Calculated properties

Measurements on HfTiO4 (orthorhombic alpha-PbO2 type, disordered, Pbcn) find a formation enthalpy of -2034 kJ/mol (powder, 298 K, oxide-melt solution calorimetry with tabulated oxide enthalpies). DFT (r2SCAN) gives ordered Hf$_{0.5}$Ti$_{0.5}$O$_{2}$ in P2/c (remark: doubtful: it includes the strain energy of another functional's geometry) a formation energy of -3.6 eV per atom.
DFT (PBEsol) gives GeSi9C2 in P3m1 a formation energy of 0.3 eV per atom.
MACE-MPA-0 (machine-learned potential) gives GaAl$_{2}$In$_{3}$N$_{6}$ in Cm a formation energy of -0.5 eV per atom.
DFT (r2SCAN) gives Hf$_{2}$LaNaO$_{6}$ in I-42m a formation energy of -3.6 eV per atom.
DFT (PBE) predicts that GeCSi8 in P1 has a formation energy of 0.1 eV per atom.
DFT (PBE) gives HfWO$_{4}$ in Pmmm a formation energy of -2.6 eV per atom.
PET-MAD-S 1.6 (machine-learned potential) predicts that a sheet of NbSnPtSe5S has a formation energy of -0.6 eV per atom.
PET-OMAD-S (machine-learned potential) predicts that Al$_{6}$N$_{3}$As$_{2}$P in P31m has a formation energy of -0.6 eV per atom.
DFT (PBEsol) gives TaZr$_{3}$Hf$_{2}$N$_{6}$ in P3m1 (remark: doubtful: it includes the strain energy of another functional's geometry) a formation energy of -1.8 eV per atom.
DFT (PBEsol) gives CoIrNi2Si8 in R-3m a formation energy of -0.5 eV per atom.
MACE-MPA-0+D3(BJ) (machine-learned potential) predicts that ordered SnS$_{1.75}$Se$_{0.25}$ in Cm has a formation energy of -0.5 eV per atom.
rSCAN gives TlScCs$_{2}$Cl$_{6}$ in Fm-3m (remark: doubtful: it includes the strain energy of another functional's geometry) a formation energy of -2.2 eV per atom.
PET-MAD-S 1.6 (machine-learned potential) gives InGa2Sb3 in I-4m2 a formation energy of -0.2 eV per atom.
SevenNet-0 (machine-learned potential) gives YSc4In2N7 in Cm a formation energy of -1.3 eV per atom.
MACE-MPA-0+D3(BJ) (machine-learned potential) predicts that ordered In$_{0.75}$Ga$_{0.25}$Se in Pm has a formation energy of -0.5 eV per atom.
DFT (PBEsol) predicts that Ni$_{12}$PtPd$_{2}$ in C2/m (remark: doubtful: it includes the strain energy of another functional's geometry) has a formation energy of 0.1 eV per atom.
When AlF3 (R-3c) is measured, the formation enthalpy is -1510.4 kJ/mol (single crystal, 298.15 K, fluorine combustion calorimetry). DFT (PBE) gives AlF3 in Cmcm a formation energy of -3.5 eV per atom.
Experiment gives SiO2 (phase not stated) a formation enthalpy of -910.7 kJ/mol, or -3.146 eV/atom (298 K). PBE+D3(BJ) gives SiO$_{2}$ in C222$_{1}$ (remark: doubtful: it includes the strain energy of another functional's geometry) a formation energy of -2.7 eV per atom.
PET-OMat-S (machine-learned potential) gives Ni$_{4}$PdCoSi$_{12}$ in Cmmm a formation energy of -0.3 eV per atom.
PET-OMat-S (machine-learned potential) predicts that In$_{5}$AlP$_{3}$As$_{3}$ in Cm has a formation energy of -0.3 eV per atom.
SevenNet-l3i5 (machine-learned potential) gives BiNaSe$_{2}$ in I4$_{1}$/amd a formation energy of -0.7 eV per atom.
PET-OMat-S (machine-learned potential) gives Ni$_{3}$Ru in Pmmn a formation energy of 0.1 eV per atom.
DFT-LDA predicts that ordered PbSe$_{0.375}$S$_{0.125}$Te$_{0.5}$ in I4/mmm (remark: doubtful: it includes the strain energy of another functional's geometry) has a formation energy of -0.5 eV per atom.
DFT (r2SCAN) gives Sc$_{3}$In$_{5}$BAl$_{3}$N$_{12}$ in P31m a formation energy of -0.9 eV per atom.
PBE+D3(BJ) gives ordered W$_{0.5}$Mo$_{0.5}$S$_{2}$ in Cm a formation energy of -1.0 eV per atom.
PET-MAD-S 1.6 (machine-learned potential) predicts that Al5Ga3As4Sb4 in Pm has a formation energy of -0.4 eV per atom.
PBEsol+D3(BJ) predicts that ordered InSe$_{0.5}$S$_{0.5}$ in P-6m2 (remark: doubtful: it includes the strain energy of another functional's geometry) has a formation energy of -0.5 eV per atom.
WC gives PtFeSi$_{2}$ in P2$_{1}$ (remark: doubtful: it includes the strain energy of another functional's geometry) a formation energy of -0.5 eV per atom.
DFT (r2SCAN) predicts that CdSrAs$_{2}$O$_{7}$ in P-1 (remark: doubtful: it includes the strain energy of another functional's geometry) has a formation energy of -1.9 eV per atom.
LAK predicts that trirutile-type Bi$_{2}$MgO$_{6}$ (remark: doubtful: it includes the strain energy of another functional's geometry) has a formation energy of -1.4 eV per atom.
PET-OMat-S (machine-learned potential) predicts that HgCsSbS$_{3}$ in Cmc2$_{1}$ has a formation energy of -0.5 eV per atom.
MACE-MPA-0 (machine-learned potential) gives Sn2GeSi in P3m1 a formation energy of 0.1 eV per atom.